MnPdNi<sub>2</sub> (space group Pmmm) / DFT (LDA) / density of states within about 0.4 eV of the Fermi energy 1.142 states/eV per atom / max. atomic spin moment m<sub>s</sub> 2.998 Bohr magnetons
FeRu (space group Pm-3m) / PW91 / formation enthalpy 0.19 eV per atom
WC-type MoP, +1% biaxial strain in the (0001) plane / DFT-PBEsol / cell volume per atom 14.3 Å^3/atom [measured: unstrained MoP (P-6m2): volume 14.35 Å³/atom (diffraction)]
Ba<sub>3</sub>SrNb<sub>2</sub>O<sub>9</sub> (space group P6<sub>3</sub>/mmc), -0.75% uniaxial strain along [1-100] / DFT-PBEsol / mean strain normal to the load axis 0.245 %
Fe2SbTe (space group P-6m2) / DFT-PBEsol / cell volume per atom 16.8 Å^3/atom
ReMoO<sub>6</sub> (space group P6/mmm), +3% biaxial strain in the (10-10) plane / DFT-PBEsol / cell volume per atom 15.5 Å^3/atom
PbCdTe<sub>2</sub> (space group R-3m), +0.5% biaxial strain in the (0001) plane / DFT-PBEsol (remark: doubtful) / density of states within about 0.2 eV of the Fermi energy 0.103 states/eV per atom
GeSi<sub>7</sub> (space group Cm) / DFT-PBEsol / calculated E<sub>g</sub> (direct) 0.820 eV
HfSnS<sub>4</sub>, 2D sheet / hybrid DFT (HSE06) / valence band maximum below the vacuum level 7.26 eV
Zr<sub>4</sub>SiO<sub>10</sub> (space group R-3m) / DFT (r2SCAN) (remark: doubtful: it includes the strain energy of another functional's geometry) / formation enthalpy -3.26 eV per atom
perovskite KMgF<sub>3</sub> (space group Pm-3m) / WC / cell volume per atom 12.8 Å^3/atom [measured: volume 12.70 Å³/atom (diffraction)]
Ag2CO3 (space group P-1) / PET-OMat-S (machine-learned potential) / cell volume per atom 14.6 Å^3/atom [measured: Ag2CO3 (P21/m): volume 12.57 Å³/atom (diffraction)]
α-PbO2-type SnO<sub>2</sub>, +2% biaxial strain in the (010) plane / DFT-PBEsol / calculated E<sub>g</sub> (direct) 0.932 eV [measured: SnO2 (Pbcn): band gap 3.74 eV (film, optical transmission)]
Mn<sub>4</sub>Ni<sub>3</sub>Pd (space group Im-3m), at 4 GPa / DFT-PBEsol / density of states within about 0.4 eV of the Fermi energy 0.810 states/eV per atom / max. atomic spin moment m<sub>s</sub> 3.210 Bohr magnetons
SnGe<sub>2</sub>SiO<sub>8</sub> (space group Imm2), +3% biaxial strain in the (100) plane, other dimensions held / DFT-PBEsol / average nearest-neighbor distance 1.883 Å / minimum first-shell coordination distance d<sub>min</sub> of Si 1.837 Å / longest Si–neighbour distance in the first coordination sphere 1.900 Å
SnSiO4 (space group Ima2) / rigid-ion Morse (force field) / cell volume per atom 25.1 Å^3/atom
In2HfWO7 (space group Cm) / PET-OMat-S (machine-learned potential) (remark: without LO-TO splitting) / maximum zone-center phonon frequency (no LO-TO splitting) 889 cm^-1
K<sub>2</sub>OsCl<sub>5</sub>Br (space group I4mm), +3% biaxial strain in the (001) plane / DFT-PBE / strain component in the direction normal to (001) -3.355 %
RhAuGe<sub>2</sub> (space group Pmn2<sub>1</sub>) / DFT-PBE / density of states within about 0.2 eV of the Fermi energy 0.309 states/eV per atom
LaTiO<sub>2</sub>Te (space group P4/mmm) / MACE-MPA-0 (machine-learned potential) / C<sub>11</sub> 177.6 GPa / C<sub>12</sub> 156.3 GPa / C<sub>13</sub> 12.37 GPa / C<sub>33</sub> 125.9 GPa / C<sub>44</sub> -10.31 GPa
stage-1 RbC<sub>8</sub>, -2.25% uniaxial strain along [010] / DFT-PBE / strain energy per atom 12.35 meV/atom / uniaxial stress (tension positive) -13.05 GPa
CdPbSSe (space group R3m) / DFT-PBEsol / cell volume per atom 23.7 Å^3/atom
IrNi<sub>3</sub>SiGe<sub>3</sub> (space group Pm) / DFT (r2SCAN) / cell volume per atom 13.6 Å^3/atom
Pb<sub>3</sub>ZrNb<sub>2</sub>O<sub>9</sub> (space group Pmm2) / DFT-PBE / cell volume per atom 14.1 Å^3/atom